Calculated properties

- rhombohedral Al2NP (R3m, #160), -1.5% uniaxial strain along [0001]: PET-OMat-S+D3(BJ) (machine-learned potential) E_strain 2.353 meV/atom, tension-positive uniaxial stress -3.424 GPa
- In3GaSe3S, 2D sheet, -0.75% biaxial strain in its plane: PBE ionization energy 6.05 eV
- Ni4FeRu3 (R-3m), at 5 GPa: PBE average volume per atom 12.0 A^3/atom
- tetragonal Ag2HgSiTe4 (I-42m, #121): MACE-MPA-0+D3(BJ) (machine-learned potential) polycrystalline shear modulus in the Voigt-Reuss-Hill approximation 10.29 GPa, VRH Young's modulus 28.57 GPa, stiffness matrix element C11 51.35 GPa, stiffness matrix element C12 38.39 GPa, stiffness matrix element C13 38.55 GPa, stiffness matrix element C33 48.21 GPa
- rhombohedral MgZn3SnO6 (R3m, #160): SevenNet-l3i5 (machine-learned potential) average volume per atom 12.3 A^3/atom
- tetragonal SrPbTi2O6 (I4mm, #107): PBE softest optical mode frequency at q = 0 (negative if unstable) 75.02 1/cm, mean high-frequency relative permittivity 6.280, n_avg (long-wavelength limit, mean over directions) 2.506, refractive index difference n_e − n_o -0.147 [experiment: Pb0.5Sr0.5TiO3 (alloy): refractive index = 2.27 (film, at 532 nm)]
- Mg2HfSnO6 (R3): SevenNet-0 (machine-learned potential) softest optical mode frequency at q = 0 (negative if unstable) 159.3 1/cm
- monoclinic K4CuAgP2 (C2/m, #12), +1.5% biaxial strain in the (100) plane: SevenNet-l3i5 (machine-learned potential) average volume per atom 28.4 A^3/atom
- Sc3AlN4 (Pm): PBE unit-cell edge length a 4.524 Å, b-axis lattice constant 3.579 Å, c lattice constant 6.322 Å, mass density 3.534 g/cm^3, mean nearest-neighbor separation 2.043 Å, lattice angle β of the conventional cell 90.04 °
- ferroelectric sodium nitrite, -3.6% biaxial strain in the (100) plane: PBE0@PBE calculated minimum direct band gap 5.497 eV [experiment: unstrained NaNO2 (Imm2): optical gap = 3.14 eV (293.15 K, optical absorption edge)]
- monoclinic SnGe4C (P21, #4): PBEsol hole effective mass m_h* harmonically averaged over directions 0.158 mₑ
- InGa2Sb3Te9, 2D sheet: PBEsol formation energy from the elements -0.12 eV per atom
- YZn (Pm-3m), on the lattice of YCu: PET-OMat-S (machine-learned potential) (remark: without LO-TO splitting) highest optical phonon frequency at Γ 164 1/cm
- rhombohedral Sn2GeSi2 (R3m, #160), -1% biaxial strain in the (0001) plane: LDA calculated band gap E_g 0.00 eV
- wurtzite MgTe (P63mc), +1.5% biaxial strain in the (10-10) plane: PBEsol static ε_r 8.0 [experiment: unstrained MgTe (β, wurtzite, P63mc): static permittivity = 6.1]
- HfPtS2Te2, 2D sheet, +3% uniaxial strain in its plane, at right angles to a shortest lattice vector: PBEsol (remark: doubtful) d_min(Te–first shell) 2.632 Å
- trigonal ZrSiC2 (P3m1, #156): optB88-vdW calculated minimum direct band gap 0.811 eV
- tetragonal BaCrSb2 (I4/mmm, #139): PET-OMat-S (machine-learned potential) (remark: not the ground state) formation energy from the elements -0.38 eV per atom
- cubic potassium manganese fluoride (KMnF3) (Pm-3m, #221), on the lattice of KCuF3: LDA net magnetization 1.00 μB/atom
- Sn2GeSi7 (R3m), -1.5% biaxial strain in the (0001) plane: rev-vdW-DF2 average volume per atom 23.1 A^3/atom
- orthorhombic Zr2WGe6 (C222, #21), +3% shear strain between [100] and [010]: PBEsol near-Fermi-level density of states (DOS, window half-width ≈ 0.2 eV) 0.276 states/eV per atom, E_strain 4.935 meV/atom, stress in shear 3.229 GPa
- orthorhombic WTa3N2 (Imm2, #44): PBEsol (remark: doubtful: it includes the strain energy of another functional's geometry) formation energy from the elements -0.83 eV per atom
- rhombohedral antimony telluride (Sb2Te3) (R-3m, #166): PET-OMat-S (machine-learned potential) (remark: doubtful: it includes the strain energy of another functional's geometry) formation energy from the elements -0.11 eV per atom [experiment: formation enthalpy = -56.5 kJ/mol (rhombohedral, 298 K)]
- monoclinic HgMnS2 (Cm, #8), on the lattice of CdMnS2: AM05 net magnetization 0.00 μB/atom
- trigonal NbPt2S2Te4 (P3m1, #156): r2SCAN near-Fermi-level density of states (DOS, window half-width ≈ 0.2 eV) 0.547 states/eV per atom
- cubic silica (SiO2) (Fd-3m, #227), +2.4% uniaxial strain along [111]: PBEsol calculated band gap E_g 5.32 eV [experiment: unstrained SiO2 (amorphous, fused silica): band gap = 9.0 eV (298 K)]
- monoclinic TaNb3Se8 (P2/m, #10), +0.5% biaxial strain in the (100) plane: r2SCAN maximum first-shell Nb–neighbour separation r_max 2.677 Å, lattice strain Δd/d_0 of the (100) planes -0.477 %
- InOF (Fddd): PBEsol softest optical mode frequency at q = 0 (negative if unstable) -39.23 1/cm
- tin telluride (SnTe), 2D sheet: LDA (remark: without LO-TO splitting) highest optical phonon frequency at Γ 157 1/cm
- hexagonal tin dioxide (SnO2) (P6422, #181): PBEsol average volume per atom 22.6 A^3/atom [experiment: SnO2 (P42/mnm): volume = 11.91 Å³/atom (diffraction)]
- rhombohedral MgSO (R3m, #160), +0.8% biaxial strain in the (0001) plane: CHGNet 0.3.0 (machine-learned potential) E_strain 0.533 meV/atom, mean in-plane stress (negative in compression) 0.729 GPa
- CdHgSe2 (P3m1), -1.5% uniaxial strain along [1-100]: Stillinger-Weber (force field) E_strain 1.352 meV/atom, tension-positive uniaxial stress -1.022 GPa